Q: What does r²SCAN+rVV10 give for antifluorite Li2Te (Fm-3m) (at 1.5 GPa)?
A: The V/N is 21.7 Å³ per atom.
In the lab, Li2Te (Fm-3m) at ambient pressure shows a volume of 22.93 Å³/atom (diffraction).

Q: What does DFT (PBEsol) give for zinc-blende GaN?
A: The V/N is 11.4 Å³ per atom.
Experiment gives GaN (P63mc) a volume of 11.52 Å³/atom (diffraction).

Q: What does DFT (PBEsol) give for Al3Ag (P4/mmm)?
A: The 300 K lattice-scattering resistivity in the basal plane is 3.888 uOhm cm, the c-axis resistivity due to electron-phonon scattering at room temperature is 6.253 uOhm cm, the λ is 0.377 and the electron mean free path λ (300 K) is 17.85 nm.

Task: estimate the RPBE result for InBPSb (P3m1, trigonal).
Answer: reciprocal of the direction-averaged inverse hole effective mass 0.115 mₑ

Q: What does DFT (PBEsol) give for cubic SrF2 (Fm-3m)?
A: The V/N is 16.0 Å³ per atom.
In experiments on it, the volume is 15.54 Å³/atom (diffraction).

Task: estimate the DFT (PBEsol) result for TaAl (P-3m1, trigonal).
Answer: ΔHf -0.01 eV/atom
Measurements on TaAl (phase not stated) find a formation enthalpy of -19.2 kcal/mol, or -0.416 eV/atom (298 K).

Task: estimate the optB86b-vdW result for B2 IrAl (Pm-3m) (-1% biaxial strain in the (001) plane) (remark: doubtful).
Answer: mean carrier speed at the Fermi energy 3.647 10⁵ m/s

Task: estimate the DFT (PBEsol) result for rock-salt RbCl (Fm-3m) (at 2 GPa).
Answer: Poisson's ratio (Hill) 0.338, polycrystalline longitudinal sound velocity 3.517 km/s, polycrystalline shear wave velocity 1.739 km/s and θD from the mean sound velocity 183.4 K
Experimentally, RbCl (B1, Fm-3m) at ambient pressure has a longitudinal speed of sound of 3.09 km/s (polycrystal). Experimentally, RbCl (Fm-3m) at ambient pressure has a Poisson's ratio of 0.297 (isotropic average of measured elastic constants). Experimentally, RbCl (NaCl structure, Fm-3m) at ambient pressure has a Debye temperature of 168.8 K (0 K, from elastic constants, low-temperature limit). Experimentally, RbCl (rock salt, Fm-3m) at ambient pressure has a transverse speed of sound of 1.653 km/s (300 K, Hill average of single-crystal elastic constants, ultrasonic pulse).

Q: What does rigid-ion Morse (force field) give for B3 ZnO (under uniaxial strain of -2.4% in the [110] direction)?
A: The V/N is 11.6 Å³ per atom.
Measurements on unstrained ZnO (P63mc) find a volume of 11.90 Å³/atom (293 K, diffraction).

Q: What does r2SCAN meta-GGA give for Sr3LaBi2 (Immm, orthorhombic)?
A: The ΔHf is -0.89 eV/atom.

Q: What does WC give for LaIn (Pm-3m, cubic) (at the lattice parameters of YIn)?
A: The DOS within ~0.2 eV of EF is 0.731 states/eV per atom and the mean carrier speed at the Fermi energy is 3.085 10⁵ m/s.

Q: What does revTPSS give for LaZn (Pm-3m, cubic)?
A: The calculated bandgap is 0.00 eV.
Measurements on it find a band gap of 0 eV (B2, a metal, no gap).

Task: estimate the DFT (PBEsol) result for famatinite Cu3SbS4 (I-42m) (remark: doubtful).
Answer: resistivity ρ at 300 K 77.4 uOhm cm

Task: estimate the r2SCAN meta-GGA result for Li8SO3 (Pm-3m, cubic) (remark: doubtful: it includes the strain energy of another functional's geometry).
Answer: mixing energy relative to Li2O and Li2S in the Fm-3m structure 121.7 meV/atom

Q: What does RPBE give for W?
A: The DOS within ~0.2 eV of EF is 0.438 states/eV per atom and the mean carrier speed at the Fermi energy is 7.936 10⁵ m/s.

Task: estimate the DFT (PBEsol) result for NbP (P-6m2, hexagonal).
Answer: ρ_calc 6.598 g/cm^3, average distance from each atom to its closest neighbor 2.524 Å, unit-cell parameter a 3.292 Å, c-axis length 3.321 Å and average of the 6 shortest interatomic distances from the Nb site 2.524 Å
When NbP (β, I41md) is measured, the density is 6.48 g/cm³.